Calculated properties

optB88-vdW run on HfRuTi₂N₂ (Pm, No. 6) finished: electronic density of states near the Fermi level (within about 0.2 eV) = 0.541 states/eV per atom
HSE06 run on InGaAl2N3Sb (Pm), on the lattice of InGaAl2N3As finished: electronic density of states near the Fermi level (within about 0.2 eV) = 0.148 states/eV per atom
r²SCAN+rVV10 run on Co₂FeAl (Fm-3m, No. 225), -3% biaxial strain in the (001) plane, other dimensions held finished: electronic density of states near the Fermi level (within about 0.2 eV) = 0.197 states/eV per atom, average Fermi velocity = 7.840 10⁵ m/s, spin polarization P close to the Fermi level = 82.34 %, max. atomic spin moment m_s = 2.896 μB, strain energy per atom = 31.69 meV/atom, mean in-plane normal stress in the tension-positive convention = -16.35 GPa [lab value: CoFe0.5Al0.5 (Pm-3m): ordered moment 2.68 μB (film, 10 nm, for Fe, 300 K, XMCD sum rules)]
HSE06 run on TaPd₆In (P4/mmm, No. 123) finished: electronic density of states near the Fermi level (within about 0.2 eV) = 0.113 states/eV per atom
HSE06 run on AuCuGa₄ (P4/mmm, No. 123) finished: electronic density of states near the Fermi level (within about 0.2 eV) = 0.257 states/eV per atom
HSE06 run on CrCo₃ (Pm-3m, No. 221) finished: electronic density of states near the Fermi level (within about 0.2 eV) = 0.654 states/eV per atom, average Fermi velocity = 4.475 10⁵ m/s
HSE12s run on PtAg₅ (P-62m, No. 189) finished: electronic density of states near the Fermi level (within about 0.2 eV) = 0.268 states/eV per atom
rVV10 run on Ti₃Se₄Te₂ (P3m1, No. 156) finished: electronic density of states near the Fermi level (within about 0.2 eV) = 0.425 states/eV per atom, isotropic shear modulus μ (Hill approximation) = 20.49 GPa, Hill-averaged Young's modulus = 51.50 GPa, elastic stiffness c11 = 92.25 GPa, elastic stiffness c12 = 24.73 GPa, elastic stiffness c13 = 15.79 GPa
HSE06 run on Ta₂Cr (P4/nmm, No. 129) finished: electronic density of states near the Fermi level (within about 0.2 eV) = 0.791 states/eV per atom
rSCAN run on RhPd (R-3m) finished: electronic density of states near the Fermi level (within about 0.2 eV) = 1.663 states/eV per atom, average Fermi velocity = 3.824 10⁵ m/s, direction-averaged Drude plasma frequency = 7.605 eV, Drude plasma frequency for light polarized in the basal plane = 7.594 eV, free-carrier plasma energy in the c direction = 7.627 eV, direction-averaged ρλ = 4.211 10⁻¹⁶ Ω m²
LDA run on CaNi₂As₂ (I4/mmm, No. 139), on the lattice of CaRu2As2 finished: electronic density of states near the Fermi level (within about 0.2 eV) = 0.583 states/eV per atom
HSE06 run on Zr₂MoAg (P4/mmm, No. 123) finished: electronic density of states near the Fermi level (within about 0.2 eV) = 0.657 states/eV per atom, average Fermi velocity = 4.509 10⁵ m/s
r²SCAN run on HfNi2P2 (P-3m1), on the lattice of TaNi2P2 finished: electronic density of states near the Fermi level (within about 0.2 eV) = 0.680 states/eV per atom, direction-averaged Drude plasma frequency = 5.628 eV, Drude plasma frequency for light polarized in the basal plane = 5.509 eV, free-carrier plasma energy in the c direction = 5.857 eV, direction-averaged ρλ = 8.069 10⁻¹⁶ Ω m², in-plane ρ_0 × λ (⊥ c) = 8.315 10⁻¹⁶ Ω m²
rev-vdW-DF2 run on CaZr2Ni2 (I4/mmm) finished: electronic density of states near the Fermi level (within about 0.2 eV) = 0.605 states/eV per atom
v2-sregTM run on L12 Pt3Ag (Pm-3m) (remark: doubtful) finished: electronic density of states near the Fermi level (within about 0.2 eV) = 0.920 states/eV per atom
PBEsol run on Ti₂AuNiAl₂ (P-6m2, No. 187) finished: electronic density of states near the Fermi level (within about 0.2 eV) = 0.882 states/eV per atom, isotropic shear modulus μ (Hill approximation) = 59.30 GPa, Hill-averaged Young's modulus = 156.6 GPa, elastic stiffness c11 = 265.1 GPa, elastic stiffness c12 = 117.9 GPa, elastic stiffness c13 = 96.40 GPa
rev-vdW-DF2+SOC run on VPtSSe₃ (Pm, No. 6) finished: electronic density of states near the Fermi level (within about 0.2 eV) = 0.333 states/eV per atom, max. atomic spin moment m_s = 1.062 μB, highest atom-resolved orbital moment m_L in absolute value = 0.015 μB
BEEF-vdW run on AuBi (Cmcm) finished: electronic density of states near the Fermi level (within about 0.2 eV) = 0.516 states/eV per atom, average Fermi velocity = 6.974 10⁵ m/s
r²SCAN run on WRu (P4/nmm, No. 129) finished: electronic density of states near the Fermi level (within about 0.2 eV) = 0.958 states/eV per atom
LDA+SOC run on RuMo₅Al₂ (P-4m2, No. 115) finished: electronic density of states near the Fermi level (within about 0.2 eV) = 0.597 states/eV per atom
HSE06 run on HfScCu (P4/mmm, No. 123) (remark: doubtful: the average over energy may be far from the value at the Fermi level itself, and can even change the other way) finished: electronic density of states near the Fermi level (within about 0.2 eV) = 1.024 states/eV per atom
PBEsol run on Au₂InZn₃ (P-4m2, No. 115), on the lattice of Au2InAl3 finished: electronic density of states near the Fermi level (within about 0.2 eV) = 0.340 states/eV per atom, direction-averaged Drude plasma frequency = 8.028 eV, Drude plasma frequency for light polarized in the basal plane = 8.069 eV, free-carrier plasma energy in the c direction = 7.946 eV, direction-averaged ρλ = 9.106 10⁻¹⁶ Ω m², in-plane ρ_0 × λ (⊥ c) = 8.993 10⁻¹⁶ Ω m²
LDA run on CaLaAuNi (Amm2, No. 38), on the lattice of CaLaIrNi finished: electronic density of states near the Fermi level (within about 0.2 eV) = 0.709 states/eV per atom, average Fermi velocity = 3.581 10⁵ m/s
LDA run on HfTiSe₂Te₂ (P2/m, No. 10), +1% uniaxial strain along [010] finished: electronic density of states near the Fermi level (within about 0.2 eV) = 0.306 states/eV per atom, strain energy per atom = 0.582 meV/atom, axial stress under uniaxial loading (tensile positive) = 0.807 GPa
HSE06 run on B1 TaC, +3% uniaxial strain along [111], other dimensions held finished: electronic density of states near the Fermi level (within about 0.2 eV) = 0.266 states/eV per atom, average Fermi velocity = 11.31 10⁵ m/s, strain energy per atom = 18.47 meV/atom, axial stress under uniaxial loading (tensile positive) = 17.70 GPa
HSEsol run on C38-type MnAlGe finished: electronic density of states near the Fermi level (within about 0.2 eV) = 0.298 states/eV per atom, spin polarization P close to the Fermi level = -29.90 %, max. atomic spin moment m_s = 3.703 μB [lab value: ordered moment 1.7 μB (Cu2Sb type, for Mn, M(I) site)]
LDA run on PdNiGeSi (Pmn21) (remark: doubtful) finished: electronic density of states near the Fermi level (within about 0.2 eV) = 0.272 states/eV per atom
HSE06 run on TiWC (Cm, No. 8) finished: electronic density of states near the Fermi level (within about 0.2 eV) = 0.272 states/eV per atom
PBEsol run on TaNb₂C₂ (Immm, No. 71), on the lattice of ZrNb2C2 finished: electronic density of states near the Fermi level (within about 0.2 eV) = 0.463 states/eV per atom, direction-averaged Drude plasma frequency = 4.306 eV, direction-averaged ρλ = 13.49 10⁻¹⁶ Ω m²
PBEsol run on BaCuAs₂ (Cmcm, No. 63), -1.5% biaxial strain in the (001) plane finished: electronic density of states near the Fermi level (within about 0.2 eV) = 0.338 states/eV per atom, strain energy per atom = 4.106 meV/atom, mean in-plane normal stress in the tension-positive convention = -2.033 GPa
HSE06 run on MgZn₈ (I4/mmm, No. 139) finished: electronic density of states near the Fermi level (within about 0.2 eV) = 0.276 states/eV per atom
r²SCAN run on VTaSi (P4/nmm), on the lattice of HfTaSi finished: electronic density of states near the Fermi level (within about 0.2 eV) = 0.864 states/eV per atom, direction-averaged Drude plasma frequency = 3.444 eV, Drude plasma frequency for light polarized in the basal plane = 3.867 eV, free-carrier plasma energy in the c direction = 2.384 eV, direction-averaged ρλ = 13.89 10⁻¹⁶ Ω m², in-plane ρ_0 × λ (⊥ c) = 11.80 10⁻¹⁶ Ω m²